orthorhombic TiAg (Pmma) | PBEsol | magnetic moment 0.19 μB/atom
hexagonal CsMnBr3 (P6_3/mmc) | HSE06 (remark: not the ground state) | largest spin moment on one atom 4.657 μB [measured: ordered moment = 3.3 μB (for Mn, neutron diffraction)]
orthorhombic IrRhGe2 (Pmc2_1), periodic 1/1 multilayer | vdW-DF-C09 | density of states within about 0.4 eV of the Fermi level 0.492 states/eV per atom
orthorhombic HfTaW2Si2 (Fmm2) | r²SCAN+SOC | density of states within about 0.4 eV of the Fermi level 0.599 states/eV per atom
orthorhombic ZrHf2Se (Cmcm) | HSE06 | density of states within about 0.4 eV of the Fermi level 0.443 states/eV per atom
wurtzite CdTe (P63mc) | Stillinger-Weber (force field) | elastic constant C44 18.21 GPa | Poisson's ratio (Hill average) 0.298 | longitudinal speed of sound in a polycrystal 3.436 km/s | transverse speed of sound in a polycrystal 1.844 km/s | elastic Debye temperature 189.3 K [measured: CdTe (phase not stated): Debye temperature = 158 K (bulk value); CdTe (zincblende, F-43m): Poisson's ratio = 0.41, longitudinal speed of sound = 3.4 km/s (300 K), transverse speed of sound = 1.7 km/s (300 K)]
monoclinic HfZrTi2Te8 (P2/m), periodic 1/1 multilayer | SCAN (remark: doubtful: it includes the strain energy of another functional's geometry) | formation energy -0.83 eV/atom
monoclinic LaZrScSi (C2/m), periodic 2/2 multilayer | PBEsol | volume 23.8 Å³/atom
rhombohedral Sc4CuAuZnAl (R3m), periodic 1/1 multilayer | r2SCAN | formation energy -0.51 eV/atom
tetragonal LaCoGa2Bi (P4/mmm) | r2SCAN | density of states within about 0.4 eV of the Fermi level 0.664 states/eV per atom | shear modulus (Hill average) 30.27 GPa | Young's modulus (Hill average) 79.68 GPa | elastic constant C11 153.2 GPa | elastic constant C12 52.69 GPa | elastic constant C13 32.25 GPa
hexagonal MgAuB4 (P6/mmm), periodic 2/2 multilayer | HSE06 | calculated band gap 0.00 eV
Ti3SnN (Cmcm) | SevenNet-0 (machine-learned potential) | bulk modulus 137 GPa
rhombohedral InBiTe2 (R-3m) | r2SCAN | elastic constant C44 35.54 GPa | Poisson's ratio (Hill average) 0.221 | longitudinal speed of sound in a polycrystal 2.961 km/s | transverse speed of sound in a polycrystal 1.773 km/s | elastic Debye temperature 180.7 K
trigonal CaMg2Se3 (P-3m1) | TASK | calculated band gap 3.81 eV
tetragonal YLuLa6O2 (P4/mmm), periodic 1/1 multilayer | r²SCAN+D3(BJ)-ATM | density of states within about 0.4 eV of the Fermi level 0.886 states/eV per atom
rhombohedral CdCN2 (R-3m) | LDA | volume 12.6 Å³/atom [measured: volume = 13.10 Å³/atom (diffraction)]
tetragonal W2CoNi (I4/mmm) | HSE06 | calculated band gap 0.00 eV
rhombohedral Pd6AlIn (R-3m), periodic 2/2 multilayer | HSE06 | formation energy -0.67 eV/atom
triclinic InAl2GaP2Sb2 (P1) | PET-OMat-S (machine-learned potential) | volume 26.4 Å³/atom
tetragonal Co2HfSi2 (I4/mmm) | r2SCAN | density of states within about 0.4 eV of the Fermi level 0.481 states/eV per atom
orthorhombic Pb2CdS3 (Immm) | LC-ωPBE+SOC | calculated band gap 4.68 eV
chalcopyrite AgAlS2 (I-42d) | WC (remark: doubtful: it includes the strain energy of another functional's geometry) | formation energy -0.77 eV/atom
Heusler TaCo2Al | EAM (force field) | volume 13.7 Å³/atom
trigonal Pt2Ag (P-3m1) | r2SCAN | formation energy -0.02 eV/atom